Within SevenNet-l3i5 (machine-learned potential), CoPt2Al (space group P3m1) (at 10 GPa) is found to have a mean atomic volume of 13.8 Å3/atom.

Within PBEsol, ZnNaF3 (space group Pnma, No. 62) (ε_biax = +3% in the (001) plane) is found to have a mean atomic volume of 12.1 Å3/atom. In the lab, unstrained ZnNaF3 (Pnma) shows a volume of 11.72 Å³/atom (293 K, diffraction).

Within GW (G0W0@PBEsol), antifluorite K2S is found to have a calculated E_gap of 3.90 eV.

ordered In0.75Ga0.25P0.25As0.75 (space group Pmm2, No. 25) (uniaxial strain ε = +1.5% along [100]) was studied in PBEsol, where its largest Ga–ligand distance in the first coordination shell equals 2.502 Å and its average transverse strain equals -0.448 %.

MoSnSe4 (space group P3m1, No. 156) was studied in LDA (remark: doubtful: it includes the strain energy of another functional's geometry), where its E_form equals -0.28 eV per atom.

Ag2Mn3Ge3 (space group Pn-3m, No. 224) was studied in PBE, where its total magnetic moment per atom equals 0.37 μ_B/atom.

HgAs2O6 (space group P-31m, No. 162) ((0001) in-plane biaxial strain of +2.25%, no out-of-plane cell relaxation) was studied in PBEsol (remark: doubtful), where its mean electronic dielectric constant ε∞ equals 5.461 and its long-wavelength index of refraction (isotropic average) equals 2.337.

Within vdW-DF, body-centered cubic Ir is found to have an electronic density of states near the Fermi level (within about 0.2 eV) of 1.729 states/eV per atom, a ⟨vF⟩ of 3.975 10⁵ m/s, a spin polarisation near the Fermi level of -25.39 %, a highest spin moment of any atom of 0.552 Bohr magnetons and an E − E_fcc of 549.6 meV/atom.

Within PBE, Zr3Si3N8 (space group R3, No. 146) (uniaxial strain ε = +0.5% along [0001]) is found to have an effective mass of electrons of 0.96 m0.

Within LDA, ordered Si0.5Ge0.5 (space group Pmma, No. 51) (remark: without LO-TO splitting) is found to have an ω_max(Γ) of 491 1/cm. Experimentally, Si0.5Ge0.5 (diamond-type random alloy, Fd-3m) has a highest zone-centre phonon of 490 cm⁻¹ (film, 300 K, Raman scattering).

Within HSE06@PBE, B3As2Sb (space group P3m1, No. 156) (uniaxial strain ε = -0.8% along [0001]) is found to have a calculated minimum direct band gap of 2.240 eV.

TaB (space group Fm-3m) (on the lattice of TaC) was studied in RPBE (remark: without LO-TO splitting), where its ω_max(Γ) equals 646 1/cm.

A free-standing 2D crystal of ordered SnS0.5Se0.5 (using the Ge2SSe cell parameters) was studied in HSE06@PBE (remark: doubtful), where its conduction band minimum below the vacuum level equals 3.02 eV.

Within PBEsol, AlGa2N3 (space group Cm, No. 8) (ε_biax = +1.5% in the (100) plane) is found to have a hole effective mass (harmonic mean over directions) of 0.518 m0, an energy relative to the unstrained structure of 5.412 meV/atom and an avg. in-plane stress (+ = tension) of 5.258 GPa.

A free-standing 2D crystal of GeSSe (-1.5% in-plane biaxial strain) was studied in PBE+D3(BJ) (remark: doubtful), where its work function equals 5.69 eV.

Within PBE, ordered Ge0.5Si0.5O2 (space group Cc, No. 9) ((001) in-plane biaxial strain of +1.6%, no out-of-plane cell relaxation) is found to have a calculated minimum direct band gap of 4.103 eV.